DFT results

TaW2 (I4/mmm)
functional: DFT-PBEsol
volume: 16.3 Å³ per atom

vacancy-ordered double perovskite cesium hexabromostannate(IV) (Fm-3m)
functional: DFT-PBEsol
volume: 35.1 Å³ per atom

HfTiNi2Sn2 (P-4m2)
functional: DFT (LDA)
volume: 17.2 Å³ per atom

orthorhombic B3SbAs2 (Imm2)
functional: PET-OMAD-S (machine-learned potential)
volume: 14.9 Å³ per atom

cubic zirconium(IV) carbide, at 8 GPa
functional: DFT-PBEsol
volume: 12.3 Å³ per atom
lab value: ZrC (Fm-3m) at ambient pressure: volume 12.98 Å³/atom (298 K, diffraction)

delafossite CuGaO2 (R-3m)
functional: DFT (r2SCAN)
volume: 11.0 Å³ per atom
lab value: volume 11.32 Å³/atom (diffraction)

chalcopyrite copper indium ditelluride
functional: DFT-PBEsol
volume: 29.6 Å³ per atom
lab value: volume 29.33 Å³/atom (diffraction)

hcp elemental magnesium, -1.5% biaxial strain in the (0001) plane
functional: PET-OMAD-S (machine-learned potential)
volume: 21.9 Å³ per atom
lab value: unstrained Mg (P63/mmc): volume 23.24 Å³/atom (diffraction)

c-boron nitride, -0.5% biaxial strain in the (111) plane
functional: DFT-PBE
volume: 5.9 Å³ per atom
lab value: unstrained BN (F-43m): volume 5.91 Å³/atom (diffraction)

BeTe (F-43m), -2% uniaxial strain along [111]
functional: PW91
volume: 22.5 Å³ per atom

tetragonal Al2BSb3 (I-4m2)
functional: DFT-PBEsol
volume: 25.1 Å³ per atom

monoclinic ordered Sc0.25Al0.75N (Cm)
functional: DFT-PBEsol
volume: 11.3 Å³ per atom

zinc-blende aluminium arsenide, -0.75% biaxial strain in the (001) plane
functional: GFN1-xTB (tight binding)
volume: 21.6 Å³ per atom
lab value: unstrained AlAs (F-43m): volume 22.67 Å³/atom (diffraction)

2H-zinc(II) sulfide
functional: DFT-PBEsol
volume: 19.3 Å³ per atom
lab value: volume 19.81 Å³/atom (diffraction)

tetragonal Rh3Ag (P4/mmm)
functional: MACE-MPA-0 (machine-learned potential)
volume: 15.0 Å³ per atom

B1 calcium monoselenide, -1% biaxial strain in the (001) plane
functional: DFT-PBE
volume: 26.1 Å³ per atom

D022 titanium trialuminide (I4/mmm), at 1.5 GPa
functional: DFT (r2SCAN)
volume: 15.4 Å³ per atom

theta-tantalum(III) nitride, +4.5% uniaxial strain along [0001]
functional: DFT-PBEsol
volume: 10.9 Å³ per atom
lab value: unstrained TaN (P-6m2): volume 10.78 Å³/atom (diffraction)

zinc-blende boron monophosphide
functional: PBE+D3
volume: 11.6 Å³ per atom
lab value: volume 11.77 Å³/atom (diffraction)

tetragonal YGaN2 (P-4m2)
functional: LAK
volume: 15.1 Å³ per atom

Li4H3Cl (Pm-3m)
functional: DFT-PBEsol
volume: 11.2 Å³ per atom

AlH3 (R-3c)
functional: DFT-PBE
volume: 8.5 Å³ per atom
lab value: AlH3 (Pnnm): volume 9.52 Å³/atom (293 K, diffraction)

beta-silver monoiodide (P6_3mc)
functional: DFT-PBEsol
volume: 33.5 Å³ per atom
lab value: volume 34.03 Å³/atom (diffraction)

cubic LiCu2Al (Fm-3m)
functional: PET-OMAD-S (machine-learned potential)
volume: 12.3 Å³ per atom